rhombohedral PdRhO₂ in R3̄m, -2.4% uniaxial strain along [0001], other dimensions held; GGA-PBEsol; calculated E_g 0.0 eV; vs observed: unstrained PdRhO2 (R-3m): band gap = 0 eV (metallic, no gap)
VSn2S6 in R-3, on the lattice of NbSn2S6; HSE; density of states N(E) averaged over approximately E_F ± 0.2 eV 0.268 states/eV per atom
rhombohedral Al₂Ga₃P₄Sb in R3m; r²SCAN; unit-cell edge length a 3.954 Å; c lattice constant 48.53 Å; density 3.857 g/cm3; nearest-neighbor distance averaged over all atoms 2.385 Å
NbAg2 in P6/mmm; BLYP; V/N 18 Å3/atom
trigonal ordered ZnS₀.₁₂₅Se₀.₈₇₅ in P3m1; GGA-PBEsol; conduction-band effective mass 0.11 m₀
tetragonal ZrPt₈ in I4/mmm; r²SCAN; density of states N(E) averaged over approximately E_F ± 0.2 eV 0.891 states/eV per atom
AlZnSbO in P4/nmm; MACE-MPA-0 (machine-learned potential); lowest ω_opt(Γ) (< 0 if imaginary) -51.32 1/cm
tetragonal NiAg₂Ir in I4/mmm; PET-OMat-S (machine-learned potential); V/N 15 Å3/atom
Sr2Ti2O5 in P4/mmm; GGA-PBEsol; V/N 13 Å3/atom
AuPd3 in Cmmm; GGA-PBEsol; density of states N(E) averaged over approximately E_F ± 0.2 eV 1.491 states/eV per atom; mean Fermi speed 2.757 10⁵ m/s
rhombohedral SbGaCl₆ in R3̄; r²SCAN; calculated E_g 2.3 eV
orthorhombic Ga₄InP₄Sb in Imm2, -1% biaxial strain in the (001) plane; HSE; calculated E_g 0.9 eV
Pb3STe2 in P3m1; HSE (remark: doubtful: it includes the strain energy of another functional's geometry); formation enthalpy -0.3 eV per atom
SrMoS3 in Pm-3m; HSE; B_0 99 GPa
monoclinic La₃GeS₂ in C2/c; GGA-PBEsol; V/N 26 Å3/atom
hexagonal GaNb₄C₂P in P6̄m2, at 1.5 GPa; r²SCAN; R at 589 nm 48.28 %; n at 589 nm 3.664; 589 nm extinction coefficient 2.566; n at 193 nm 2.295; 193 nm extinction coefficient 2.374
Y2Al3Si2 in C2/m, -3.6% biaxial strain in the (100) plane, other dimensions held; mBEEF; density of states N(E) averaged over approximately E_F ± 0.2 eV 0.267 states/eV per atom
rhombohedral BaIn₂CaCl₆ in R3; PET-OMAD-S (machine-learned potential) (remark: without LO-TO splitting); highest phonon wavenumber at q = 0 (without LO–TO splitting) 229 1/cm
Cs2AgBiBr6 in Fm-3m, +3% biaxial strain in the (111) plane, other dimensions held; HSE06@PBE; calculated lowest direct band-gap energy E_dir 3.168 eV; vs observed: Cs2AgBiBr6 (Fm-3m): smallest direct gap = 2.5 eV (film, optical absorption)
trigonal Sn₂CaTe₃ in P3̄m1, +1% biaxial strain in the (0001) plane; GGA-PBEsol; V/N 32 Å3/atom
cubic GaMnMo₄Se₈ in F4̄3m, -3% biaxial strain in the (111) plane, other dimensions held; GGA-PBEsol; density of states N(E) averaged over approximately E_F ± 0.4 eV 0.455 states/eV per atom; spin polarisation in the vicinity of the Fermi level -61.82 %; largest local spin magnetic moment μ_spin 2.382 Bohr magnetons; strain energy 26.05 meV atom⁻¹; mean in-plane stress σ_∥ (positive = tensile) -7.494 GPa
C20H20F6O4PS12 in P-1, at 0.5 GPa; HSE06+D3(BJ); density of states N(E) averaged over approximately E_F ± 0.4 eV 0.059 states/eV per atom
NbSnPt2S8 in P2/m; LDA (remark: doubtful: it relaxed to a cell whose proportions differ from the given one's by over 8%); density of states N(E) averaged over approximately E_F ± 0.4 eV 0.245 states/eV per atom
cubic Y₄P₃Bi in Pm3̄m; LDA; R at 589 nm 37.16 %; n at 589 nm 3.067; 589 nm extinction coefficient 1.727; n at 193 nm 1.619; 193 nm extinction coefficient 2.165